Computed values

Task: estimate the HISS result for K3Cu2O4 in Cmcm.
Answer: calculated ε(lowest unoccupied) − ε(highest occupied) 2.377 eV and highest spin moment of any atom 0.712 Bohr magnetons

Q: What does HSEsol give for the (010) surface of OsTe2 in Pnnm (16.0 Å film) (remark: doubtful: it includes the strain energy of another functional's geometry)?
A: The E_surf is 1.39 J/m².

Q: What does PBEsol give for Al6Cu2NiPt in Cm, monoclinic?
A: The bulk modulus B_0 is 133 GPa.

Q: What does HISS give for Ca4GeNb4Sn3 in Amm2, orthorhombic?
A: The calculated band gap is 0.00 eV.

Task: estimate the r2SCAN result for a neutral Y-on-Fe antisite defect in AlFe3Y2 in P6_3/mmc, hexagonal (36-atom supercell).
Answer: DOS within ~0.4 eV of E_F 0.926 states/eV per atom, DOS spin polarization near E_F -41.27 %, total spin moment m_s of the cell 32.26 Bohr magnetons and highest spin moment of any atom 2.687 Bohr magnetons

Task: estimate the SevenNet-0 (machine-learned potential) result for a neutral F interstitial in Al6P2As3Sb in Pmm2 (24-atom cell, from the pure elements).
Answer: E_form -2.64 eV

Task: estimate the PET-OMat-S (machine-learned potential) result for Hf2N3Sc in P-3m1, trigonal.
Answer: elastic modulus C44 167.7 GPa, Poisson's ratio (Hill) 0.227, v_L (polycrystal) 6.442 km/s, transverse elastic wave velocity in the polycrystal 3.828 km/s and Debye temperature from elastic constants 557.3 K

Q: What does AM05 give for a (100)-oriented surface of Al5Cu3 in C2/m, monoclinic (thickness t = 13.9 Å) (remark: doubtful: it includes the strain energy of another functional's geometry)?
A: The E_surf is 1.43 J/m².

Task: estimate the r2SCAN+rVV10 result for Fe at the vanadium position in A15 CoV3 (sublattice concentration 1/24) (remark: doubtful: the average over energy may be far from the value at the Fermi level itself, and can even change the other way).
Answer: DOS within ~0.4 eV of E_F 1.002 states/eV per atom

Q: What does PET-MAD-S 1.6 (machine-learned potential) give for a neutral Ti-on-W antisite defect (site 2 of 2) in C5Si2TiW2 in R3m, rhombohedral (40-atom host supercell, chemical potentials taken from the elemental phases)?
A: The E_form is -1.81 eV.

Q: What does PBEsol give for a neutral Rh monovacancy (site 3 of 3) in PtRh3Y4 in P4/mmm, tetragonal (32-atom supercell)?
A: The DOS within ~0.4 eV of E_F is 0.501 states/eV per atom.

Q: What does LDA give for Ag2AuC6Na3 in C2/m, monoclinic?
A: The alloy formation enthalpy from the P4/mmm parent compounds NaAgC2 and NaAuC2 is -1.911 meV per atom.

Task: estimate the r2SCAN+SOC result for the (11-20) surface of Pt2Zn4AlSi in P-6m2 (10.4 Å film).
Answer: WF 4.77 eV

Task: estimate the MS-PBEl result for a (11-20)-oriented surface of Al3As3GaSb in P3m1, trigonal (thickness t = 4.1 Å) (remark: doubtful: it includes the strain energy of another functional's geometry).
Answer: E_surf 0.48 J/m²

Task: estimate the PBEsol result for Al4Ga3N7 in C2/m, monoclinic.
Answer: calculated largest energy gap near the Fermi level 2.087 eV and calculated ε(lowest unoccupied) − ε(highest occupied) 2.087 eV

Task: estimate the r2SCAN result for Pb at the Si position (site 11 of 11) in ordered Ge0.3125Si0.6875 in Cm, monoclinic (sublattice concentration 1/22).
Answer: cell parameter a 25.69 angstrom, cell parameter along the b axis 3.928 angstrom, c lattice constant 6.803 angstrom, average of the 4 shortest interatomic distances from the doping site 2.577 angstrom and change in cell volume per atom 2.404 %

Task: estimate the PBEsol result for a (10-10)-oriented surface of CuPt3 in R-3m, rhombohedral (thickness t = 6.3 Å).
Answer: E_surf 2.11 J/m²

Experiment gives CaO4W (I41/a) a formation enthalpy of -392.5 kcal/mol (298 K).
Task: estimate the LAK result for CaO4W in I4_1/amd, tetragonal (remark: doubtful: it includes the strain energy of another functional's geometry).
Answer: formation energy from the elements -2.90 eV per atom

Task: estimate the mTASK result for Rh at the Pb position in galena (PbS) in Fm-3m, cubic (sublattice concentration 1/16) (remark: doubtful).
Answer: total spin moment m_s of the cell 1.001 Bohr magnetons and highest spin moment of any atom 0.532 Bohr magnetons

Q: What does r2SCAN+rVV10 give for Pb at the Sn position in PSn3Zr5 in P6_3/mcm, hexagonal (sublattice concentration 1/12)?
A: The ΔE_sub is 0.65 eV.

Q: What does AM05 give for AlNZr3 in Cmcm, orthorhombic?
A: The DOS within ~0.4 eV of E_F is 0.621 states/eV per atom.

Q: What does r2SCAN give for neutral H at an interstitial site in Ag2GeSnTe4 in Fmm2, orthorhombic (32-atom host supercell, chemical potentials taken from the elemental phases)?
A: The E_form is 0.83 eV.

Experiment gives Ga0.25Al0.75N (alloy, wurtzite, P63mc) a band gap of 5.25 eV (film, 300 K, deep-UV photoluminescence).
Task: estimate the HSEsol result for a neutral Al monovacancy (site 2 of 3) in ordered Ga0.25Al0.75N in Cc, monoclinic (32-atom supercell) (remark: doubtful).
Answer: calculated largest energy gap near the Fermi level 1.393 eV

Task: estimate the MACE-MPA-0 (machine-learned potential) result for a neutral Nb-on-Mo antisite defect (next to 6 As) in As6Mo3Nb in Cm, monoclinic (30-atom host supercell, chemical potentials taken from the elemental phases).
Answer: E_form -0.41 eV

Task: estimate the HSE06 result for Ag at the Cu position in CuIrMo6 in Pm-3, cubic (sublattice concentration 1/4).
Answer: ΔE_sub 0.99 eV

Q: What does PET-OMAD-S (machine-learned potential) give for CNS2Sc4 in P2/m, monoclinic?
A: The volume is 14.3 Å³/atom.

Q: What does optB88-vdW give for a neutral Zn-on-Mg antisite defect (site 1 of 2) in Cd3Mg2O8Zn3 in Pm, monoclinic (32-atom supercell)?
A: The calculated largest energy gap near the Fermi level is 0.532 eV and the calculated ε(lowest unoccupied) − ε(highest occupied) is 0.532 eV.

Q: What does rMS-RPBEl give for a neutral Ca interstitial in CaTi2Ir3 in P4/mmm (54-atom cell, from the pure elements) (remark: doubtful: it includes the strain energy of another functional's geometry)?
A: The E_form is 6.57 eV.

Q: What does HSE12s give for the (001) surface of Pd3CuZn in Cmcm (8.1 Å film)?
A: The DOS within ~0.2 eV of E_F is 0.213 states/eV per atom.

Task: estimate the optB88-vdW result for a neutral Se vacancy (site 1 of 2) in CdZnSeTe in I212121 (32-atom cell).
Answer: calculated largest energy gap near the Fermi level 0.870 eV and calculated ε(lowest unoccupied) − ε(highest occupied) 0.870 eV

As measured, LiTe0.5S1.5 (P21/c) has a band gap of 1.95 eV (powder, diffuse reflectance).
Q: What does HSE06 give for ordered LiTe0.5S1.5 in P2_1/c, monoclinic (remark: doubtful: the result may owe much to the strain of another method's geometry)?
A: The calculated E_g^dir is 1.470 eV.

Q: What does PBEsol give for a neutral La monovacancy in La3Sb5Zr in P6_3/mcm, hexagonal (36-atom supercell)?
A: The DOS within ~0.4 eV of E_F is 0.439 states/eV per atom.